crystal	space group	case	theory	remark	result	lab value
ScGa3O6	Cm	(001) plane strained biaxially by +1%	DFT (PBEsol)	-	cell volume per atom 11.3 Å³ per atom	-
ordered Zr0.5Ti0.5Si	P21/m	-	DFT (PBE)	-	cell volume per atom 16.4 Å³ per atom	-
ordered K0.5Rb0.5MnF3	Fm-3m	-	DFT (PBE)	-	cell volume per atom 15.5 Å³ per atom	-
AgIn	P-6m2	+1.5% [11-20] uniaxial strain	PET-MAD-S 1.6 (machine-learned potential)	-	cell volume per atom 20.7 Å³ per atom	-
Sn2Ge7Si3	P3m1	-	MACE-MPA-0 (machine-learned potential)	-	E_f 0.06 eV atom⁻¹	-
MgAgAs-type TiPtGe	-	(001)-plane biaxial strain: +1.6%, cell clamped out of plane	hybrid DFT (HSE06)	-	calculated lowest direct bandgap 2.515 eV	-
Ba4HfZr3O12	Im-3m	-2% biaxial strain in the (001) plane	HSE06@PBE	-	calculated band gap 5.13 eV	-
Y2Mn2O7	Fd-3m	+1.5% biaxial strain in the (001) plane	SCAN	-	net magnetic moment μ 0.55 Bohr magnetons per atom	unstrained Y2Mn2O7 (Fd-3m): saturation moment per atom 0.4818 μB (powder, 5 K, magnetization versus field)
ordered Ge0.25Si0.75	P3m1	(10-10) plane strained biaxially by -2%	SevenNet-0 (machine-learned potential)	-	strain energy E_s 8.010 meV atom⁻¹; ⟨σ_∥⟩ (tension positive) -3.066 GPa	-
ordered ZnSe0.5Te0.5	R3m	+2% [0001] uniaxial strain	DFT (PBEsol)	-	a-axis lattice constant 4.125 angstrom; length of lattice vector c 20.69 angstrom; density 5.511 g/cm³; ⟨d_NN⟩ 2.502 angstrom; shortest center-to-vertex distance in the Se coordination polyhedron 2.457 angstrom; distance from Se to its farthest first-shell neighbor 2.505 angstrom	-
yttrium chromite (YCrO3)	Pnma	-	BLYP	not the ground state	largest on-site spin moment 2.616 Bohr magnetons	ordered moment 2.96 μB (for Cr, 4.2 K)
indium bismuthide (InBi)	Pmmn	-	vdW-DF2	-	E_f 0.04 eV atom⁻¹	-
Sr2ZrSnO6	Pmna	-	SevenNet-l3i5 (machine-learned potential)	-	min. optical phonon freq. at Γ (imag. as negative) -72.91 1/cm	-
Ba2Ru2N3F3	Fmm2	-	DFT (PBE)	-	density 4.888 g/cm³; ⟨d_NN⟩ 2.229 angstrom; a-axis lattice constant 7.758 angstrom; lattice parameter b 13.90 angstrom; length of lattice vector c 7.257 angstrom; mean distance d_avg of the 2 nearest atoms from the Ba site 2.790 angstrom	-
NaLaZr2O6	Imm2	-	PBE0@PBE	-	calculated band gap 6.33 eV	-
SnGe2O6	C2	(001) plane strained biaxially by -2.4%	TPSS	-	cell volume per atom 15.2 Å³ per atom	-
ordered In0.5Al0.5Sb	R3m	-3% [0001] uniaxial strain	SevenNet-0+D3(BJ) (machine-learned potential)	without LO-TO splitting	maximum zone-center phonon frequency (no LO-TO splitting) 293 1/cm	-
ordered Mg0.2Zn0.8O	I-4m2	-	SevenNet-0 (machine-learned potential)	-	bulk modulus 126 GPa	-
MoSnS2Se2	P3m1	-	LDA+SOC	doubtful	D(E) averaged from about 0.2 eV below to about 0.2 eV above E_F 0.251 states/eV per atom	-
ordered Hf0.5Ti0.5S2	P21/m	-	DFT (PBEsol)	doubtful	hole effective mass (harmonic mean over directions) 0.340 m0	-
NbN	Fm-3m	at 1.5 GPa	DFT (r2SCAN)	-	cell volume per atom 11.0 Å³ per atom	NbN (Fm-3m) at ambient pressure: volume 10.50 Å³/atom (diffraction)
PbSiGe2	P-4m2	-	DFT (PBEsol)	-	Voigt–Reuss–Hill shear modulus 30.08 GPa; VRH Young's modulus 76.74 GPa; elastic modulus C11 100.2 GPa; elastic modulus C12 30.42 GPa; elastic modulus C13 41.31 GPa; elastic modulus C33 86.15 GPa	-
ordered Al0.75Ga0.25N	Pm-3m	9 GPa	PET-OMat-S (machine-learned potential)	without LO-TO splitting	maximum zone-center phonon frequency (no LO-TO splitting) 693 1/cm	-
Ca4VMn2O10	I4/mmm	-	PBE+U	-	largest on-site spin moment 3.370 Bohr magnetons	-
SbZn3	Pm-3m	in the TiZn3 lattice	r²SCAN+rVV10	-	calculated band gap 0.00 eV	-
NaFeSe2O8	C2/m	-	DFT (r2SCAN)	-	largest on-site spin moment 4.170 Bohr magnetons	-
Na2HgO2	I4/mmm	(001) plane strained biaxially by +1.6%	DFT-LDA	-	effective mass of electrons 0.61 m0	-
cesium calcium fluoride (CsCaF3)	Pm-3m	in the CsPbF3 lattice	DFT (PBE)	-	calculated lowest direct bandgap 6.183 eV	-
CrBiMoSb3	Pm	-	DFT (PBE)	-	D(E) averaged from about 0.2 eV below to about 0.2 eV above E_F 0.768 states/eV per atom; spin polarisation of the electronic states near the Fermi level -26.24 %; largest on-site spin moment 2.565 Bohr magnetons	-
Ca2VN3	C2/c	at 6 GPa	DFT (PBEsol)	-	cell volume per atom 13.0 Å³ per atom	Ca2VN3 (C2/c) at ambient pressure: volume 14.09 Å³/atom (293 K, diffraction)
La7Pd3	P63mc	-	PET-OMat-S (machine-learned potential)	-	E_f -0.52 eV atom⁻¹	-
FeCo2Ni	P4mm	-	DFT (PBE)	-	net magnetic moment μ 1.63 Bohr magnetons per atom	-